Simulation summary

Task: estimate the PBE result for NiMnP (P-62m).
Answer: magnetic moment per atom 0.77 μB per atom

Q: What does PBEsol give for HfZn2 (Fd-3m) (on the lattice of HfCo2)?
A: The K$_0$ is 274 GPa.

Task: estimate the PET-OMat-S (machine-learned potential) result for Al$_4$P$_2$AsBi (Pmm2) (at 1.5 GPa).
Answer: V/N 23.6 Å³ per atom

Q: What does LDA give for an ultrathin sheet of CrSnTe$_3$?
A: The largest local magnetic moment (spin contribution) is 3.436 Bohr magnetons.

Task: estimate the PET-MAD-S 1.6 (machine-learned potential) result for InSi$_2$VO$_8$ (I-4m2).
Answer: K$_0$ 218 GPa

When unstrained BN (zinc blende, F-43m) is measured, the highest zone-centre phonon is 1055 cm⁻¹ (UV Raman).
Q: What does PBE give for c-BN (-0.8% biaxial strain in the (001) plane) (remark: without LO-TO splitting)?
A: The ω$_{max}$(Γ) is 1045 cm-1.

Task: estimate the PBEsol result for Zn$_2$PbGeO$_6$ (R3).
Answer: CBM effective mass 0.15 mₑ

Task: estimate the rev-vdW-DF2 result for ordered NbW$_{0.5}$Mo$_{0.5}$Se$_4$ (Pmm2) (+1% biaxial strain in the (010) plane, other dimensions held).
Answer: average DOS within approximately ±0.4 eV of the Fermi level 0.564 states/eV per atom, strain energy per atom 2.656 meV/atom and average in-plane normal stress (+ tensile, − compressive) 1.929 GPa